First-principles data

Crystal; Symmetry; System; lab value; Functional; Remark; Result
rhombohedral CdInPS(11-20) surface; R3m, rhombohedral; 8.3 Å film; -; AM05; -; calculated lowest direct bandgap 1.680 eV
orthorhombic Nb13W3; Amm2, orthorhombic; neutral Nb vacancy (site 6 of 7), 32-atom cell, Nb-rich; -; r2SCAN+D3(BJ)-ATM; doubtful: it includes the strain energy of another functional's geometry; formation enthalpy 3.23 eV
W3SeS4Te; Cm; -; -; DFT (LDA); doubtful: it includes the strain energy of another functional's geometry; enthalpy of mixing ΔH_mix from the Cm end members W3S5Te and W3Se5Te -2.505 meV atom⁻¹
ScTaN2; P63/mmc; (11-20) surface, 6.1 Å film; -; DFT-PBEsol; doubtful: the gap is so narrow that the bands may be crossed or inverted; calculated band-gap energy 0.02 eV
orthorhombic SrSnS3; Cmcm, orthorhombic; As-on-S substitution (5-fold site), 1 in 18; -; PBEsol+D3(BJ); -; "net μ_spin per cell 1 μ_B; max. atomic spin moment m_s 0.317 μ_B"
orthorhombic HgZn2O3(010) surface; Fdd2, orthorhombic; 15.3 Å film; -; r2SCAN+SOC; -; ionisation energy 5.70 eV
Sr2ZnAsSb; Cmc21; -; -; WC; -; average volume per atom 29.2 Å³ per atom
orthorhombic FePt; Pmma, orthorhombic; neutral Fe vacancy, 32-atom cell; -; DFT-r2SCAN; -; "DOS within ~0.4 eV of E_F 0.708 states/eV per atom; degree of spin polarisation around E_F -1.61 %; net μ_spin per cell 3.014 μ_B; max. atomic spin moment m_s 3.358 μ_B"
trigonal Pt4S3Te5; P3m1, trigonal; I-on-Te substitution (site 2 of 5), 1 in 20; -; r2SCAN+D3(BJ); -; energy of substitution 0.69 eV
CaCuO2; P4/mmm; Ag substituting for Ca, 1 in 8; -; DFT-HSE06; -; DOS within ~0.4 eV of E_F 0.162 states/eV per atom
tetragonal HfNi2Cu; I4/mmm, tetragonal; -; -; r2SCAN+rVV10; -; DOS within ~0.4 eV of E_F 0.384 states/eV per atom
monoclinic RbH4VO2F4; C2/c, monoclinic; -; -; PBEsol+DMFT; -; "maximum PM-phase persistent d-shell moment 1.971 μ_B; maximum instantaneous local moment of a d shell 2.104 μ_B"
orthorhombic GaAl2P2Sb; Imm2, orthorhombic; Sn-on-Sb substitution, 1 in 5; -; PET-OMAD-S (machine-learned potential); -; energy of substitution 0.78 eV
triclinic Ta2Ru5Al3; P-1, triclinic; Si-on-Al substitution (site 1 of 2), 1 in 9; -; PET-MAD-S 1.6 (machine-learned potential); -; energy of substitution 0.27 eV
monoclinic TiPtSe4; C2/m, monoclinic; atomically thin sheet, 1 layer; -; r2SCAN+D3(BJ); -; ΔE_f -0.74 eV/atom
BaAgI3; C2/m; -; -; optB88-vdW; -; calculated lowest direct bandgap 2.647 eV
rhombohedral In4Al3As4Sb3; R3m, rhombohedral; neutral As vacancy (site 1 of 4), 42-atom cell, from the pure elements; -; MACE-MPA-0 (machine-learned potential); -; formation enthalpy 1.59 eV
Cd2ZnS2Te; Cm; -; -; PET-OMat-S (machine-learned potential); -; "Hill shear modulus 18.43 GPa; Young's modulus (Voigt–Reuss–Hill average) 49.06 GPa; Voigt-Reuss-Hill Poisson ratio ν_VRH 0.331; longitudinal acoustic velocity (polycrystalline average) 3.843 km/s; v_t (polycrystal) 1.931 km/s; Debye temperature (elastic) 214.9 K"
Ta3NbW4; Pmmm; neutral Ta vacancy (site 1 of 2), 32-atom cell, from the pure elements; -; DFT-r2SCAN; -; formation enthalpy 5.16 eV
monoclinic Ba4Hg2AsP3; Cm, monoclinic; -; -; DFT-r2SCAN; -; "hole conductivity effective mass (directional harmonic mean) 0.312 mₑ; enthalpy of mixing ΔH_mix from the Cmc21 end members Ba2HgAs2 and Ba2HgP2 -1.129 meV atom⁻¹"
tetragonal Ta2Ge(101) surface; I4/mcm, tetragonal; 10.0 Å film; -; vdW-DF3-opt2; -; DOS within ~0.2 eV of E_F 0.760 states/eV per atom
orthorhombic Sc5Sb4Se; Immm, orthorhombic; -; -; DFT-HSE06; -; calculated band-gap energy 0.00 eV
orthorhombic RbVO3(010) surface; Pbcm, orthorhombic; 11.3 Å film; bulk RbVO3 (Pbcm): band gap = 3.1 eV (powder, 295 K, diffuse reflectance); DFT-r2SCAN; -; calculated band-gap energy 3.25 eV
tetragonal Cd2TiO4; P4322, tetragonal; -; -; DFT-HSE06; -; calculated band-gap energy 3.39 eV